compound & space group & case & experiment & functional & remark & result \\
\hline
CoIn2TiO6 & R3 & - & - & HSE06 & - & largest spin moment on one atom 2.715 μB \\
ZrVSnS6 & P3m1 & - & - & optPBE-vdW & - & largest spin moment on one atom 1.157 μB \\
CsVCl3 & P63/mmc & +0.5% (0001) biaxial strain & unstrained CsVCl3 (CsNiCl3 type, P63/mmc): ordered moment 1.9 μB (single crystal, for V, extrapolated to 0 K) & N12 & doubtful: the run may have ended in a false, metastable or unconverged electronic or spin state & largest spin moment on one atom 1.948 μB; energy relative to the unstrained cell -0.083 meV/atom; mean in-plane stress, positive in tension 0.188 GPa \\
Cu2FeSiS4 & Pmn21 & spins 90° spiral & Cu2FeSiS4 (Pmn21): ordered moment 2.9 μB (for Fe, 2 K, neutron powder diffraction) & GGA-PBEsol & - & largest spin moment on one atom 3.027 μB \\
Sr2FeMoS6 & Fm-3m & - & - & GGA-PBEsol & doubtful & largest spin moment on one atom 2.688 μB \\
C2H8MnN2O4Te2 & P21/c & under an applied pressure of 8 GPa & - & HLE16 & - & largest spin moment on one atom 4.656 μB \\
MnNF & Pmn21 & - & - & LAK & - & largest spin moment on one atom 2.624 μB \\
CoInAlSe4 & I-4 & - & - & GGA-PBEsol & - & largest spin moment on one atom 2.065 μB; hole mass (harmonic mean over directions) 0.288 m_e \\
MgVI4 & C2/m & spins parallel & - & TPSSh & - & largest spin moment on one atom 2.658 μB \\
BaCoSe2O8 & R-3 & magnetic ordering: UUD & - & GGA-PBEsol & - & largest spin moment on one atom 2.468 μB; energy relative to the parallel start 1.920 meV per Co atom \\
NaMnPO5 & P-1 & [001], [010] shear strain component = +1.5% & - & GGA-PBEsol & - & largest spin moment on one atom 2.368 μB; energy relative to the unstrained cell 0.245 meV/atom; shear stress 0.517 GPa \\
Cr2Cu2SbS6 & C2/m & spins up-up-down & - & HSEsol & - & largest spin moment on one atom 2.716 μB \\
MnPdPtO6 & P312 & - & - & rMGGAC & - & largest spin moment on one atom 2.977 μB \\
Cs2RuCl2Br4 & I4/mmm & - & - & HSE06 & - & largest spin moment on one atom 1.679 μB \\
InFeGaF6 & C2 & - & - & r²SCAN & - & largest spin moment on one atom 3.592 μB \\
InMnGaCl6 & P312 & - & - & TASK & - & largest spin moment on one atom 4.606 μB \\